Calculations on Cd6S2SeTe3 [Cm, #8] with HSE06 yield a calculated band gap of 1.3 eV.

Calculations on the (11-20) surface of KGdS2 [R-3m] (4.0 Å film) with HSE06 yield a calculated band gap of 3.8 eV. When KGdS2 (R-3m) is measured, the band gap is 3.76 eV (doped, band edge in photoluminescence excitation).

With PBEsol+DMFT, we obtain for intermetallic Fe2PtNi5 [Pbam, #55] a calculated band gap of 0.0 eV.

With vdW-DF3-opt1, we obtain for the (101) face of intermetallic Ba3Sr4 [I4/mmm, #139] (d_slab = 9.5 Å) a calculated band gap of 0.0 eV.

Calculations on the (110) face of zinc orthostannate [Cmmm, #65] (d_slab = 14.4 Å) with GW (G0W0@r2SCAN) yield a calculated band gap of 3.2 eV.

Calculations on HgZn4SeTe4 [R3m, #160] with HISS yield a calculated band gap of 1.1 eV.

With r2SCAN+rVV10, we obtain for the (100) face of intermetallic AuCu2Zn [I-4m2, #119] (d_slab = 5.6 Å) a calculated band gap of 0.0 eV.

Calculations on a (001) film of CaO2 (about 14 Å thick, with Sr for the outermost Ca) with LDA yield a calculated band gap of 1.6 eV.

With HSE12s, we obtain for the (100) surface of HfPdCuSi2 [I-4m2] (5.6 Å film) a calculated band gap of 0.0 eV.

Calculations on the (100) face of scandium nickel carbide Sc3NiC4 [Immm, #71] (d_slab = 5.1 Å) with HSE06 yield a calculated band gap of 0.0 eV. In experiments on bulk Sc3NiC4 (Immm), the band gap is 0 eV (a metal, no gap).

Calculations on intermetallic VZn2Ga [P4/mmm, #123] with HSE06 yield a calculated band gap of 0.0 eV.

Calculations on the (100) surface of Au3Al2 [Pnma] (11.9 Å film) with PBEsol yield a calculated band gap of 0.0 eV.

With HSE06, we obtain for a (110) film of MnAu2Zn (about 9 Å thick) a calculated band gap of 0.0 eV.

Calculations on intermetallic In4Bi [C2/m, #12] with HSE12s yield a calculated band gap of 0.0 eV.

With HISS, we obtain for intermetallic NbVRh2In [I4mm, #107] a calculated band gap of 0.0 eV.

With optB88-vdW, we obtain for the (010) face of double perovskite Sr2LuBiO6 (d_slab = 11.9 Å) a calculated band gap of 1.1 eV.